Computed values

[PBE] Sn2PbP2 [P-4m2]: calculated density = 6.593 g/cm3, average nearest-neighbor distance = 2.833 Å, a = 3.998 Å, lattice parameter c = 7.981 Å, mean Sn-site bond distance (CN = 5) = 2.821 Å
[PBEsol] PdPt₃ [Fm3̄m]: calculated density = 19.14 g/cm3, average nearest-neighbor distance = 2.691 Å, a = 6.215 Å, mean Pt-site bond distance (CN = 8) = 2.691 Å
[PBE] Hf₂NbN₃ [P3̄m1]: calculated density = 11.96 g/cm3, average nearest-neighbor distance = 2.233 Å, a = 3.188 Å, lattice parameter c = 7.756 Å, mean Hf-site bond distance (CN = 6) = 2.246 Å
[PBE] γ-caesium lead bromide: calculated density = 4.590 g/cm3, average nearest-neighbor distance = 3.175 Å, a = 8.520 Å, lattice parameter b = 11.89 Å, lattice parameter c = 8.281 Å, mean Pb-site bond distance (CN = 6) = 3.046 Å [measured: density 4.86 g/cm³ (orthorhombic), a = 5.874 Å (perovskite, on the paper's own axes)]
[PBEsol] cubic silver tantalate: calculated density = 9.041 g/cm3, average nearest-neighbor distance = 2.141 Å, a = 3.955 Å, mean Ag-site bond distance (CN = 12) = 2.797 Å [measured: AgTaO3 (perovskite type): density 9.244 g/cm³ (X-ray cell volume)]
[PBE] titanium(III) nitride (TiN): calculated density = 5.363 g/cm3, average nearest-neighbor distance = 2.124 Å, a = 4.247 Å, mean Ti-site bond distance (CN = 6) = 2.124 Å [measured: density 5.4 g/cm³ (face-centred cubic, 298 K), a = 4.24 Å (cubic, 298 K)]
[PBE] zinc-blende scandium monophosphide: calculated density = 2.425 g/cm3, average nearest-neighbor distance = 2.566 Å, a = 5.925 Å, mean P-site bond distance (CN = 4) = 2.566 Å [measured: ScP (NaCl type, Fm-3m): density 3.365 g/cm³ (powder, x-ray density)]
[PBEsol] Li₃Ag [Fm3̄m]: calculated density = 3.310 g/cm3, average nearest-neighbor distance = 2.757 Å, a = 6.368 Å, mean Ag-site bond distance (CN = 8) = 2.757 Å [measured: a = 6.515 Å (X-ray powder diffraction)]
[LDA] Al₂AsBi [R3m]: calculated density = 5.268 g/cm3, average nearest-neighbor distance = 2.522 Å, a = 4.215 Å, lattice parameter c = 20.76 Å, mean As-site bond distance (CN = 4) = 2.514 Å
[r²SCAN] BST 50/50 (BaSrTi₂O₆) [Fm3̄m], +1% biaxial strain in the (001) plane: calculated density = 5.507 g/cm3, average nearest-neighbor distance = 2.146 Å, shortest Ba–neighbor distance in the first coordination shell = 2.803 Å, longest center-to-vertex distance in the Ba coordination polyhedron = 2.826 Å, ε_⊥ (normal to the (001) plane) = -0.644 %
[PBE] Tl₂MnCoCl₆ [P3̄m1]: calculated density = 4.640 g/cm3, average nearest-neighbor distance = 2.645 Å, a = 7.101 Å, lattice parameter c = 6.026 Å, mean Cl-site bond distance (CN = 2) = 2.478 Å
[LDA] AuVC₂O₆ [R3̄]: calculated density = 5.977 g/cm3, average nearest-neighbor distance = 1.469 Å, a = 4.777 Å, lattice parameter c = 15.51 Å, mean V-site bond distance (CN = 6) = 1.972 Å
[PBEsol] Sr₂HfTiO₆ [P4/mmm]: calculated density = 6.437 g/cm3, average nearest-neighbor distance = 2.130 Å, a = 4.015 Å, lattice parameter c = 7.962 Å, mean Hf-site bond distance (CN = 6) = 2.028 Å
[PBEsol] InGaAl₂P₄ [Amm2]: calculated density = 3.495 g/cm3, average nearest-neighbor distance = 2.382 Å, a = 3.936 Å, lattice parameter b = 7.885 Å, lattice parameter c = 11.10 Å, mean P-site bond distance (CN = 4) = 2.410 Å
[PBE] YCd₄SbO₄ [P4/mmm]: calculated density = 6.513 g/cm3, average nearest-neighbor distance = 2.341 Å, a = 4.745 Å, lattice parameter c = 8.203 Å, mean Sb-site bond distance (CN = 8) = 2.983 Å
[PBEsol] BaSi₆N₈ [Imm2]: calculated density = 3.860 g/cm3, average nearest-neighbor distance = 1.788 Å, a = 7.936 Å, lattice parameter b = 9.364 Å, lattice parameter c = 4.838 Å, mean Ba-site bond distance (CN = 2) = 2.764 Å [measured: a = 7.932, b = 9.344, c = 4.836 Å (powder X-ray diffraction, on the paper's own axes)]
[PBE] PtPd2 [Immm]: calculated density = 14.69 g/cm3, average nearest-neighbor distance = 2.784 Å, a = 2.786 Å, lattice parameter b = 3.950 Å, lattice parameter c = 8.379 Å, mean Pd-site bond distance (CN = 12) = 2.791 Å
[LDA] Li₂TaNbO₆ [P4/mmm]: calculated density = 5.368 g/cm3, average nearest-neighbor distance = 2.104 Å, a = 3.901 Å, lattice parameter c = 7.801 Å, mean Li-site bond distance (CN = 12) = 2.759 Å
[PBEsol] In₃NAs₂ [Imm2]: calculated density = 6.062 g/cm3, average nearest-neighbor distance = 2.329 Å, a = 4.028 Å, lattice parameter b = 12.23 Å, lattice parameter c = 5.653 Å, mean N-site bond distance (CN = 4) = 2.223 Å
[PBE] Cs₄BiTaH₁₂ [P3̄m1]: calculated density = 4.264 g/cm3, average nearest-neighbor distance = 2.247 Å, a = 6.418 Å, lattice parameter c = 10.19 Å, mean distance between the H site and its first-shell neighbors = 1.970 Å
[PBE+D3(BJ)] TiNbW₂S₄Se₄ [P6̄m2]: calculated density = 6.896 g/cm3, average nearest-neighbor distance = 2.491 Å, a = 3.290 Å, lattice parameter c = 24.47 Å, mean Ti-site bond distance (CN = 6) = 2.424 Å
[PBE] WPtS₂Se₂ [Imm2]: calculated density = 7.508 g/cm3, average nearest-neighbor distance = 2.430 Å, a = 6.827 Å, lattice parameter b = 7.516 Å, lattice parameter c = 10.36 Å, mean W-site bond distance (CN = 6) = 2.511 Å
[PBE] In2PN [P4/mmm]: calculated density = 6.547 g/cm3, average nearest-neighbor distance = 2.592 Å, a = 3.665 Å, lattice parameter c = 5.184 Å, mean In-site bond distance (CN = 6) = 2.592 Å
[PBEsol] SnHfGe₂ [R3m]: calculated density = 8.199 g/cm3, average nearest-neighbor distance = 2.640 Å, a = 3.814 Å, lattice parameter c = 42.67 Å, mean Hf-site bond distance (CN = 4) = 2.711 Å